Simulation summary

When Pb2YFe3O8 in #123 is calculated with DFT (PBEsol) (remark: doubtful), the formation energy from the elements is -1.66 eV per atom.
When Li2MgCdBi2 in #115 is calculated with DFT-LDA, the formation energy from the elements is -0.33 eV per atom.
We ran hybrid DFT (HSE06) on CaPd5 in #216 (remark: doubtful: it includes the strain energy of another functional's geometry) and found that its formation energy from the elements is -0.41 eV per atom.
We ran GAM on CuCd2ScTe4 in I-42m and found that its formation energy from the elements is -0.38 eV per atom.
We ran MS0 on V4GaGe in #123 (remark: doubtful: it includes the strain energy of another functional's geometry) and found that its formation energy from the elements is -0.33 eV per atom.
When Mg4RhPd2Ag in R-3m is calculated with SCAN+rVV10 (remark: doubtful: it includes the strain energy of another functional's geometry), the formation energy from the elements is -0.59 eV per atom.
When Ca4RhAl3 in #25 is calculated with DFT (r2SCAN), the formation energy from the elements is -0.34 eV per atom.
We ran SCAN on Ni2AgSn in #38 (remark: doubtful: it includes the strain energy of another functional's geometry) and found that its formation energy from the elements is 0.09 eV per atom.
In the lab, SiSe2 (Ibam) shows a formation enthalpy of -180 kJ/mol, or -0.61 eV/atom (298 K, thermochemical tables). When SiSe2 in C2/c is calculated with MACE-MPA-0 (machine-learned potential), the formation energy from the elements is -0.23 eV per atom.
When CsNaTlPO4 in #82 is calculated with hybrid DFT (HSE06), the formation energy from the elements is -1.99 eV per atom.
We ran SOGGA on Hf2OsSi2 in #12 (remark: doubtful: it includes the strain energy of another functional's geometry) and found that its formation energy from the elements is -0.89 eV per atom.
When Pt3SeS5 in #146 is calculated with WC (remark: doubtful: it includes the strain energy of another functional's geometry), the formation energy from the elements is -0.40 eV per atom.